DFT results

YCo5 (P6/mmm), -1.5% biaxial strain in the (0001) plane by DFT (PBEsol) -> electronic DOS in a window of about ±0.2 eV centered on the Fermi energy 1.543 states/eV per atom, spin polarization near the Fermi level -74.54 %, highest spin magnetic moment among all atomic sites 1.439 Bohr magnetons, strain energy E_s 4.949 meV per atom, avg. in-plane stress (+ = tension) -4.361 GPa [experimental value: unstrained YCo5 (CaCu5 type, P6/mmm): ordered moment = 1.74 μB (for Co, neutron diffraction)]
SnAu2Eu (Fm-3m), (110) in-plane biaxial strain of +2.4% by DFT (PBEsol) (remark: doubtful) -> electronic DOS in a window of about ±0.2 eV centered on the Fermi energy 1.054 states/eV per atom, spin polarization near the Fermi level 64.53 %
VBiSe4 (Cmmm) by DFT (PBEsol) -> electronic DOS in a window of about ±0.2 eV centered on the Fermi energy 0.739 states/eV per atom, spin polarization near the Fermi level 39.42 %, highest spin magnetic moment among all atomic sites 0.968 Bohr magnetons
Rh2La (Fd-3m), with the lattice vectors of YRh2 by DFT (r2SCAN) (remark: doubtful) -> electronic DOS in a window of about ±0.2 eV centered on the Fermi energy 0.406 states/eV per atom
α-Co by DFT (r2SCAN) -> electronic DOS in a window of about ±0.2 eV centered on the Fermi energy 0.773 states/eV per atom, avg. Fermi velocity v_F 3.655 10⁵ m/s, spin polarization near the Fermi level -68.77 %, highest spin magnetic moment among all atomic sites 1.934 Bohr magnetons [experimental value: ordered moment = 1.71 μB (powder, for Co)]
Nb2Hf3N5 (R-3m) by DFT (PBEsol) -> electronic DOS in a window of about ±0.2 eV centered on the Fermi energy 0.347 states/eV per atom
Fe5Y (P6/mmm) by DFT (PBE) -> electronic DOS in a window of about ±0.2 eV centered on the Fermi energy 0.862 states/eV per atom, spin polarization near the Fermi level 5.11 %, highest spin magnetic moment among all atomic sites 1.986 Bohr magnetons
Ca2AlSb (Amm2) by DFT (PBE) -> electronic DOS in a window of about ±0.2 eV centered on the Fermi energy 0.695 states/eV per atom, avg. Fermi velocity v_F 3.253 10⁵ m/s
rhombohedral Sb (R-3m), -1% biaxial strain in the (0001) plane by PBE+D3 (remark: doubtful) -> electronic DOS in a window of about ±0.2 eV centered on the Fermi energy 0.085 states/eV per atom
AlCo2Ti (P4/mmm), uniaxially strained by -0.8% along [001] by SCAN -> electronic DOS in a window of about ±0.2 eV centered on the Fermi energy 0.679 states/eV per atom, avg. Fermi velocity v_F 2.955 10⁵ m/s
BiFeSrPbO6 (F-43m) by DFT (PBEsol) (remark: not the ground state; doubtful) -> electronic DOS in a window of about ±0.2 eV centered on the Fermi energy 0.208 states/eV per atom, spin polarization near the Fermi level -82.03 %
MnNbSi2 (P21) by DFT (PBE) -> electronic DOS in a window of about ±0.2 eV centered on the Fermi energy 0.641 states/eV per atom, spin polarization near the Fermi level 4.94 %, highest spin magnetic moment among all atomic sites 1.391 Bohr magnetons
ε-ZrH2, pressurized to 4 GPa by DFT (r2SCAN) -> electronic DOS in a window of about ±0.2 eV centered on the Fermi energy 0.183 states/eV per atom
Mo3W2Al (Pm), (100) in-plane biaxial strain of +1% by DFT (PBEsol) -> electronic DOS in a window of about ±0.2 eV centered on the Fermi energy 0.564 states/eV per atom, strain energy E_s 4.215 meV per atom, avg. in-plane stress (+ = tension) 4.486 GPa
Pm (Fm-3m) by DFT (r2SCAN) -> electronic DOS in a window of about ±0.2 eV centered on the Fermi energy 1.323 states/eV per atom, avg. Fermi velocity v_F 4.536 10⁵ m/s, VRH shear modulus G 18.16 GPa, E_VRH 46.41 GPa, elastic modulus C11 47.84 GPa, elastic modulus C12 28.32 GPa
Pt2STe, sheet, -0.5% uniaxial strain along a shortest lattice vector by DFT (LDA) -> electronic DOS in a window of about ±0.2 eV centered on the Fermi energy 0.551 states/eV per atom, strain energy E_s 0.115 meV per atom, σ_2D (uniaxial, tensile positive) -0.233 N/m
PdPtSi2 (P21/m) by MS2 -> electronic DOS in a window of about ±0.2 eV centered on the Fermi energy 0.243 states/eV per atom
Cu (I4/mmm), at 9 GPa by DFT (PBEsol) -> electronic DOS in a window of about ±0.2 eV centered on the Fermi energy 0.296 states/eV per atom, avg. Fermi velocity v_F 10.96 10⁵ m/s, enthalpy referenced to the hcp (A3) phase 30.45 meV per atom
Ta6CN2 (P312), +2.4% uniaxial strain along [0001], other dimensions held by DFT (PBE) -> electronic DOS in a window of about ±0.2 eV centered on the Fermi energy 0.298 states/eV per atom
Ti2CO2 (I4/mmm), pressurized to 6 GPa by PBEsol+D3(BJ)-ATM (remark: doubtful) -> electronic DOS in a window of about ±0.2 eV centered on the Fermi energy 0.113 states/eV per atom
CsCl-type NiMn by DFT (PBEsol) -> electronic DOS in a window of about ±0.2 eV centered on the Fermi energy 0.764 states/eV per atom, avg. Fermi velocity v_F 3.536 10⁵ m/s, spin polarization near the Fermi level -64.16 %, VRH shear modulus G 50.04 GPa, E_VRH 137.0 GPa, elastic modulus C11 188.9 GPa
Ga2AsCl (Pmn21), +1.12% shear deformation between [001] and [010] by DFT (PBEsol) -> electronic DOS in a window of about ±0.2 eV centered on the Fermi energy 0.056 states/eV per atom, strain energy E_s 0.238 meV per atom, tangential stress 0.325 GPa
Ni2CaP2 (I4/mmm) by DFT (PBEsol) -> electronic DOS in a window of about ±0.2 eV centered on the Fermi energy 0.425 states/eV per atom, Drude plasma energy ħω_p averaged over directions 4.720 eV, unscreened plasma energy in the basal plane 4.343 eV, c-axis Drude plasma frequency 5.394 eV, bulk resistivity × MFP, directional mean 11.99 10⁻¹⁶ Ω m², resistivity–mean free path product in the basal plane 13.56 10⁻¹⁶ Ω m²
Be4ReGa (F-43m), +1% uniaxial strain along [111] by DFT (PBEsol) -> electronic DOS in a window of about ±0.2 eV centered on the Fermi energy 0.532 states/eV per atom, uniaxial stress (+ tensile, − compressive) 0.690 GPa